First-principles data

GeO (space group P212121)
functional: HSE06, of the electrons alone, at long wavelengths
birefringence: 0.258
refractive index: 2.399
lab value: GeO (amorphous): refractive index = 1.78

Al2MgSiN4 (space group Pmn2_1, No. 31)
functional: r²SCAN, of the electrons alone, at long wavelengths
birefringence: 0.036
refractive index: 2.033

VErO4 (space group I4_1/amd, No. 141)
functional: HSE06, of the electrons alone, at long wavelengths
birefringence: 0.175
refractive index: 1.943

SnYF7 (space group P2_1, No. 4)
functional: r²SCAN0, of the electrons alone, at long wavelengths
birefringence: 0.009
refractive index: 1.425

CF-type Al2CaO4
functional: r²SCAN, of the electrons alone, at long wavelengths
birefringence: 0.013
refractive index: 1.826
lab value: Al2CaO4 (P21/c): size of the birefringence = 0.02 (single crystal, at 589 nm), refractive index = 1.643 (at 589 nm, single value)

Sc2CaO4 (space group Cmcm, No. 63)
functional: PBE0, of the electrons alone, at long wavelengths
birefringence: 0.056
refractive index: 1.974

Bi2Te2O7 (space group C2/m, No. 12)
functional: HSE06, of the electrons alone, at long wavelengths
birefringence: 0.362
refractive index: 2.042

WO5P (space group Pna2_1, No. 33)
functional: HSE06, on the structure from r²SCAN+U, of the electrons alone, at long wavelengths
birefringence: 0.375
refractive index: 2.072

CaC2-type BaO2
functional: r²SCAN, of the electrons alone, at long wavelengths
birefringence: 0.070
refractive index: 1.832
lab value: refractive index = 1.775 (at 589 nm, middle principal value)

Ca2AlTaO6 (space group P21/c)
functional: r²SCANh, of the electrons alone, at long wavelengths
birefringence: 0.013
refractive index: 1.959

layered NbLiO2
functional: r²SCANh, of the electrons alone, at long wavelengths
birefringence: 1.332
refractive index: 2.842

Ga5Y3O12 (space group Ia-3d, No. 230)
functional: r²SCANh, of the electrons alone, at long wavelengths
birefringence: 0.000
refractive index: 1.918
lab value: refractive index = 1.931 (at 696.1 nm, minimum deviation)

stannite-type ZnCu2SiS4
functional: r²SCAN, of the electrons alone, at long wavelengths
birefringence: 0.079
refractive index: 2.599

AgCd2AlO4 (space group I-42m)
functional: B3LYP, of the electrons alone, at long wavelengths
birefringence: 0.035
refractive index: 1.980

AgSbSiO5 (space group C2/c, No. 15)
functional: r²SCAN0, of the electrons alone, at long wavelengths
birefringence: 0.035
refractive index: 1.791

K4LiNb5O15 (space group Pm)
functional: r²SCANh, of the electrons alone, at long wavelengths
birefringence: 0.162
refractive index: 2.116

hexagonal La2O3 (space group P-3m1)
functional: r²SCANh, of the electrons alone, at long wavelengths
birefringence: 0.029
refractive index: 2.059
lab value: refractive index = 2.03 (at 589 nm, only one index listed)

ilmenite-type SnZnO3
functional: r²SCANh, of the electrons alone, at long wavelengths
birefringence: 0.069
refractive index: 2.001

double perovskite WCa3O6
functional: HSE06, of the electrons alone, at long wavelengths
birefringence: 0.033
refractive index: 1.948

brownmillerite In2Ba2O5
functional: r²SCAN, of the electrons alone, at long wavelengths
birefringence: 0.082
refractive index: 2.041

CsCl-type TlCl
functional: PBE0, of the electrons alone, at long wavelengths
birefringence: 0.000
refractive index: 2.145
lab value: refractive index = 2.193 (single crystal)

VSr3O6 (space group Cmc2_1, No. 36)
functional: HSE06, on the structure from r²SCAN, of the electrons alone, at long wavelengths
birefringence: 1.314
refractive index: 2.255

Ti5Fe7O18 (space group P1, No. 1)
functional: HSE06, on the structure from r²SCAN+U+rVV10, of the electrons alone, at long wavelengths
birefringence: 0.254
refractive index: 2.407

SnZn2GeP4 (space group I-4, No. 82)
functional: r²SCANh, of the electrons alone, at long wavelengths
birefringence: 0.022
refractive index: 3.122